Calculated properties

We ran r2SCAN+D3(BJ) on Al substituting for Hg (site 1 of 3) in MgHg3Zn2Te6 [P3m1] (1 in 9) (remark: doubtful) and found that its substitution energy E_sub is -0.1 eV.
We ran vdW-DF-C09 on CaZn₅Zr₄ [No. 123] and found that its formation energy from the elements is -0.2 eV per atom.
We ran r²SCAN on the neutral point defect Ti_Co (site 1 of 3) in Co₉Ti₂W [No. 160] (36-atom cell, from the pure elements) and found that its defect formation enthalpy ΔH_f is 0.2 eV.
We ran BEEF-vdW on the point defect As_Sb (next to 3 Hf and 2 Mo) in HfMoSb₄ [No. 8] (1 in 32) (remark: doubtful: it includes the strain energy of another functional's geometry) and found that its substitution energy E_sub is -0.2 eV.
We ran revM06 on V substituting for In in rock-salt InN [Fm-3m] (1 in 16) and found that its net spin magnetisation per cell is 2 μB and its largest atomic spin magnetic moment is 1.993 μB.
We ran GGA-PBEsol on the point defect Ta_Ti in Sn₂TiV₅ [No. 115] (1 in 4) and found that its average DOS within approximately ±0.4 eV of the Fermi level is 1.342 states/eV per atom.
We ran GGA-PBEsol on the (010) surface of Ba2ZnSn [P21/m] (9.6 Å film) and found that its calculated VBM–CBM gap is 0.0 eV.
When the (101) surface plane of Fe₂Ni₂PdPt [No. 123] (10.2 Å film) is calculated with HSE (remark: doubtful: it includes the strain energy of another functional's geometry), the specific surface energy is 1.7 J/m².
When a free-standing 2D crystal of Ca₂CdI₆ [No. 12] (1 layer) is calculated with r2SCAN+D3(BJ), the formation energy from the elements is -1.7 eV per atom.
When the (101̄1) surface plane of hexagonal NTa₂ [No. 162] (10.0 Å film) is calculated with GGA-PBEsol, the E_vac − E_F is 3.7 eV.
When a neutral F vacancy (site 1 of 2) in PbGe2F6 [C2/m] (36-atom cell) is calculated with DSH, the calculated energy gap between occupied and unoccupied states is 3.054 eV, the net spin magnetisation per cell is 1 μB and the largest atomic spin magnetic moment is 0.081 μB.
We ran GGA-PBEsol on CdGa₂SrZn [No. 5] and found that its average DOS within approximately ±0.4 eV of the Fermi level is 0.347 states/eV per atom.
When Ge substituting for As (site 2 of 2) in In7P3As4 [R3] (1 in 8) is calculated with r2SCAN+D3(BJ)-ATM (remark: doubtful), the net spin magnetisation per cell is 0.250 μB and the largest atomic spin magnetic moment is 0.043 μB.
When the (11-20) surface of Ga4BP5 [R3m] (5.6 Å film) is calculated with DFT-LDA, the E_vac − E_VBM is 5.2 eV.
We ran GGA-PBEsol on the (112̄0) surface plane of AuBiIn [No. 156] (7.0 Å film) (remark: doubtful) and found that its average DOS within approximately ±0.2 eV of the Fermi level is 0.459 states/eV per atom.
When the (001) surface plane of Ca₃Sr₇ [No. 2] (10.2 Å film) is calculated with r²SCAN, the E_vac − E_F is 2.7 eV.
When the (110) surface plane of Co₂Hf₃Si₄ [No. 12] (14.2 Å film) is calculated with HSE, the average DOS within approximately ±0.2 eV of the Fermi level is 0.406 states/eV per atom.
We ran GGA-PBEsol on the (001) surface plane of GePt₈ [No. 139] (4.0 Å film) (remark: doubtful) and found that its average DOS within approximately ±0.2 eV of the Fermi level is 1.323 states/eV per atom.
When the point defect Bi_Mg in BaH₄Mg [No. 63] (1 in 8) is calculated with WC, the net spin magnetisation per cell is 1 μB and the largest atomic spin magnetic moment is 0.406 μB.
We ran HSE on the neutral point defect V_Te (site 2 of 2) in AgScTe₂ [No. 10] (32-atom cell) and found that its calculated largest gap near E_F is 1.083 eV and its calculated energy gap between occupied and unoccupied states is 1.083 eV.
We ran r²SCAN on Re substituting for Ru (next to 5 As and 1 P) in Ru2As3P [Pm] (1 in 8) and found that its substitution energy E_sub is 1.3 eV.
When Li substituting for V in tetragonal zircon BiVO4 [I41/amd] (1 in 6) is calculated with HSE, the unit cell dimension a is 7.099 angstrom, the c is 6.613 angstrom, the average bond length at the dopant site (4 nearest neighbors) is 2.089 angstrom and the change in average atomic volume is -2.693 %.
When In substituting for Hg (next to 4 Te) in Cd3Hg2STe4 [R3m] (1 in 8) is calculated with HSE, the calculated largest gap near E_F is 0.392 eV and the calculated energy gap between occupied and unoccupied states is 0.000 eV.
When Ca₂Pd₉Sb₄ [No. 164] is calculated with PET-MAD-S 1.6 (machine-learned potential), the bulk modulus B_0 is 97 GPa.
When the neutral point defect V_K in BiKS₂ [No. 164] (36-atom cell) is calculated with r²SCAN, the mean radial shift ⟨Δr⟩ of the defect's first neighbours (negative if inward) is 0.041 angstrom and the maximum atomic displacement in the host lattice is 0.095 angstrom.
When a (001) film of Nb2Co7 (about 12 Å thick, with Ru for the outermost Co) is calculated with HSE (remark: doubtful), the E_vac − E_F is 4.8 eV.
When the point defect Hf_Ta in Pd₂Ta [No. 71] (1 in 9) is calculated with optB88-vdW, the average DOS within approximately ±0.4 eV of the Fermi level is 0.589 states/eV per atom.
When the (101̄0) surface plane of AuIn₃Ni₂Y₃ [No. 189] (13.0 Å film) is calculated with GGA-PBEsol, the E_vac − E_F is 3.5 eV.
When the point defect C_N (site 1 of 5) in Hf₂N₅TiV₂ [No. 160] (1 in 20) is calculated with GGA-PBEsol (remark: doubtful: the cells may be in different spin or electronic states, so their differences needn't come from the stated change), the net spin magnetisation per cell is 0.185 μB.
We ran vdW-DF-cx on the (112̄0) surface plane of Cd₂HgSSe₂ [No. 156] (8.5 Å film) and found that its EA is 4.6 eV.
We ran r²SCAN on the point defect Ta_Cu in L12 AuCu₃ (1 in 24) and found that its average DOS within approximately ±0.4 eV of the Fermi level is 0.368 states/eV per atom.
We ran HSE on 1T-Li₂NiO₂ and found that its cell volume per atom is 8 Å³/atom. In the lab, Li2NiO2 (Immm) shows a volume of 9.39 Å³/atom (diffraction).